At the PBE level, SnSi$_{7}$ (I$\bar{4}$2m) shows a calculated minimum direct band gap of 0.638 eV. At the LDA (VWN) level, CdSnO2 (P4mm) (at 2 GPa) shows a calculated minimum direct band gap of 0.938 eV. At the SCAN level, ScInN$_{2}$ (P4/mmm) shows a calculated minimum direct band gap of 1.038 eV. According to AM05, BaAg$_{2}$ZrTe$_{4}$ (Cmm2) (+0.5% axial strain in the [010] direction) has a calculated minimum direct band gap of 1.541 eV. According to PBE, CsCu$_{2}$I$_{3}$ (Cmcm) has a calculated minimum direct band gap of 2.140 eV. At the GLLB-SC level, rock-salt silver chloride (+0.8% axial strain in the [001] direction) shows a calculated minimum direct band gap of 4.115 eV. In experiments on unstrained AgCl (Fm-3m), the smallest direct gap is 5.1 eV (roughly, at an unstated temperature, from the absorption edge). At the r2SCAN level, WO$_{3}$ (tungsten trioxide) (P4/nmm) (+3% strain along [110], no Poisson relaxation) shows a calculated minimum direct band gap of 0.545 eV. When unstrained WO3 (P21/c) is measured, the smallest direct gap is 3.5 eV (direct optical gap, photoelectrochemical). At the PBE0 level, MgZn4S5 (R3m) (-3.6% uniaxial strain along [11-20], other dimensions held) shows a calculated minimum direct band gap of 4.172 eV. At the PBE level, ScBiGa$_{2}$O$_{6}$ (R3) shows a calculated minimum direct band gap of 3.196 eV. According to HSE06, a 2D sheet of PbS (lead sulfide) (at the lattice parameters of PbSe) has a calculated minimum direct band gap of 2.309 eV. At the HSE06@PBE level, GaAlN$_{2}$O$_{8}$ (C2) (under biaxial strain of +1.6% in the (001) plane, other dimensions fixed) shows a calculated minimum direct band gap of 6.162 eV. At the PBEsol level, Mg2SiO4 (Pbam) shows a calculated minimum direct band gap of 4.562 eV. When Mg2SiO4 (forsterite, Pnma) is measured, the band gap is 8.7 eV (300 K, normal-incidence specular reflectance). According to PBE, Bi2SiO5 (Cmc21) (+3.6% shear strain between [001] and [100]) has a calculated minimum direct band gap of 2.709 eV. At the PBE0@PBE level, GeSi$_{3}$O$_{8}$ (Pmmm) (-1.5% strain along [001], no Poisson relaxation) shows a calculated minimum direct band gap of 6.960 eV. According to HSE06@PBE, WMoTe$_{4}$ (P$\bar{6}$m2) (-1.5% biaxial strain parallel to (0001)) has a calculated minimum direct band gap of 1.606 eV. At the PBE level, zinc-blende gallium antimonide shows a calculated minimum direct band gap of 0.302 eV. Experimentally, it has a band gap of 0.75 eV (zincblende, 300 K, direct).